Computed values

TaSi4C5 in P3m1
functional: SCAN
density of states within about 0.2 eV of the Fermi level: 0.247 states/eV per atom

β-germanium telluride
functional: LAK
energy of formation: 0.1 eV per atom
measured: GeTe (R3m): formation enthalpy = -7.8 kcal/mol (298 K)

In2Pt in Fm-3m, under biaxial strain of +1% in the (001) plane
functional: r²SCAN
remark: without LO-TO splitting
top optical phonon: 140 cm⁻¹

Ga3As2Bi in I-4m2
functional: HSE
calculated band gap: 0.0 eV

NiTi2HfSi4 in Pm, -1.5% strain applied along the [001] axis
functional: GGA-PBEsol
volume: 14 Å³ per atom

rutile-type iron(II) fluoride, under biaxial strain of +1% in the (001) plane
functional: HSE
calculated band gap: 3.7 eV

ordered PbZr0.5Ti0.5O3 in Pmm2, +1.6% biaxial strain in (001), no Poisson relaxation
functional: GGA-PBEsol
mean distance to the nearest neighbour: 2.044 Å
shortest distance from Pb to its first shell of neighbours: 2.469 Å
longest distance from Pb to its first shell of neighbours: 2.963 Å

Zr2CSi in R-3m
functional: PET-OMat-S (machine-learned potential)
volume: 16 Å³ per atom

CSi2N4 in P21/m
functional: GGA-PBE
calculated band gap: 2.1 eV

ZrNbC2 in P3m1
functional: DFT-LDA
density of states within about 0.4 eV of the Fermi level: 0.313 states/eV per atom

ordered W0.5Mo0.5N in P-3m1, -0.5% strain applied along the [0001] axis
functional: GGA-PBEsol
volume: 10 Å³ per atom

scandium aluminate in R3c, -2.4% strain applied along the [0001] axis
functional: SevenNet-l3i5+D3(BJ) (machine-learned potential)
volume: 10 Å³ per atom
measured: unstrained ScAlO3 (Pnma): volume = 9.30 Å³/atom (293 K, diffraction)

NiCoMn2 in P4/mmm, strained +2.4% in shear between [100] and [001]
functional: GGA-PBEsol
density of states within about 0.2 eV of the Fermi level: 0.855 states/eV per atom
mean Fermi velocity: 2.563 10⁵ m/s
spin polarisation near the Fermi level: 39.88 %
largest spin moment on one atom: 3.171 μB
energy relative to the unstrained cell: 2.307 meV/atom
shear stress: 2.744 GPa

CdPb2SeTe2 in I4mm, +3% biaxial strain in (001), no Poisson relaxation
functional: GGA-PBE
energy relative to the unstrained cell: 16.04 meV/atom
mean in-plane stress, positive in tension: 2.555 GPa

titanium monosilicide in Cmmm
functional: GGA-PBE
lowest optical phonon at the zone centre (negative if imaginary): 128.9 cm⁻¹

ZnBeSeTe in P3m1, under biaxial strain of +0.75% in the (0001) plane
functional: optB88-vdW
calculated band gap: 1.4 eV

SrAu5 in P6/mmm
functional: DFT-LDA
volume: 20 Å³ per atom
measured: volume = 21.10 Å³/atom (diffraction)

4H-Ag in P63/mmc, +2.4% biaxial strain in the (0001) plane
functional: GGA-PBEsol
remark: doubtful
energy relative to the unstrained cell: 10.43 meV/atom

Zr2CN in P4/mmm, +2.25% uniaxial strain along [100]
functional: GGA-PBEsol
density of states at the Fermi level: 0.245 states/eV per atom
mean Fermi velocity: 7.920 10⁵ m/s
energy relative to the unstrained cell: 7.725 meV/atom
uniaxial stress, positive in tension: 8.953 GPa

Bi2NiZn in P-3m1
functional: RPBE
density of states within about 0.2 eV of the Fermi level: 0.453 states/eV per atom
mean Fermi velocity: 6.180 10⁵ m/s

TlSc3B in Pm-3m, under 6 GPa pressure
functional: PET-OMat-S (machine-learned potential)
volume: 19 Å³ per atom
measured: TlSc3B (Pm-3m) at ambient pressure: volume = 18.47 Å³/atom (diffraction)

ordered Mg0.5Zn0.5O in Pmc21
functional: GGA-PBE
density: 4.116 g/cm³
mean distance to the nearest neighbour: 1.988 Å

tetragonal barium titanate, under biaxial strain of -1% in the (001) plane
functional: PBEsol+U
energy relative to the unstrained cell: 2.654 meV/atom
mean in-plane stress, positive in tension: -3.151 GPa

NiZr2 in I4/mcm
functional: DFT-LDA
lattice constant a: 6.368 Å
lattice constant c: 5.092 Å
density: 7.757 g/cm³
mean distance to the nearest neighbour: 2.650 Å
shortest distance from Zr to its first shell of neighbours: 2.703 Å
longest distance from Zr to its first shell of neighbours: 3.372 Å
measured: a = 6.483, c = 5.267 Å (CuAl2 (C16) type, 298 K), density = 7.234 g/cm³ (single crystal, 293 K)